Formula & Space group & Functional & Volume [Å³/atom] & lab value \\
\hline
RbKHfS3 & C2/c & r²SCAN+rVV10 & 29.5 & - \\
Cs(BF4)2 & C2/m & r²SCAN & 16.4 & - \\
orthorhombic perovskite YCoO$_3$ & - & r²SCAN+U & 10.2 & - \\
C$_{18}$H$_8$Cl$_4$O$_2$ & C2/c, no. 15 & r²SCAN+rVV10 & 12.0 & - \\
ordered Ta$_{2.5}$Nb$_{0.5}$Ir & P$\bar{4}$m2, no. 115 & r²SCAN & 17.0 & - \\
CoCu & P3m1, no. 156 & r²SCAN & 11.1 & - \\
BaHI$_2$ & C2/m, no. 12 & r²SCAN+rVV10 & 38.6 & - \\
La$_3$CuN & P4/mbm, no. 127 & r²SCAN+rVV10 & 24.6 & - \\
MgCoP & P4/nmm, no. 129 & r²SCAN & 13.8 & - \\
SrCa$_8$Sb$_6$ & R$\bar{3}$, no. 148 & r²SCAN+rVV10 & 34.3 & - \\
Re2Co21B6 & Fm-3m & r²SCAN & 9.6 & volume = 10.02 Å³/atom (diffraction) \\
Ba$_2$MnZrS$_5$ & Cmc2$_1$, no. 36 & r²SCAN+rVV10 & 25.0 & - \\